r2SCAN+SOC run on Ta4N3 in I4/mmm, +0.8% uniaxial strain along [001] finished: cell volume per atom = 11.8 Å3/atom
MACE-MPA-0 (machine-learned potential) run on CdS2Zn in P3m1, (0001) in-plane biaxial strain of +2% finished: cell volume per atom = 23.8 Å3/atom
MACE-MPA-0 (machine-learned potential) run on AlGa2P3 in P3m1 finished: cell volume per atom = 21.0 Å3/atom
GGA-PBEsol run on Ca2Pd2Si in Immm finished: cell volume per atom = 20.3 Å3/atom
SevenNet-0 (machine-learned potential) run on BaCu2O3 in Cmmm finished: cell volume per atom = 15.5 Å3/atom
GGA-PBEsol run on In3NaP2Te2 in P-4m2, (001) in-plane biaxial strain of -1% finished: cell volume per atom = 30.6 Å3/atom
r²SCAN run on LiO in P42/mnm finished: cell volume per atom = 9.6 Å3/atom [experimental value: LiO (P63/mmc): volume 8.37 Å³/atom (diffraction)]
HSE06 run on AlAsGa3N3 in Pm, (001) in-plane biaxial strain of -2.4% finished: cell volume per atom = 13.1 Å3/atom
LDA run on cotunnite (plumbous chloride) finished: cell volume per atom = 24.2 Å3/atom [experimental value: volume 25.91 Å³/atom (diffraction)]
r2SCAN+D3(BJ) run on HfTe6Ti in Pm finished: cell volume per atom = 28.1 Å3/atom
SOGGA11 run on Na2AcBiSe4 in P2/m finished: cell volume per atom = 29.4 Å3/atom
GGA-PBEsol run on HfO8Sn3 in P-4m2, uniaxial strain ∥ [001]: -1.5% finished: cell volume per atom = 13.8 Å3/atom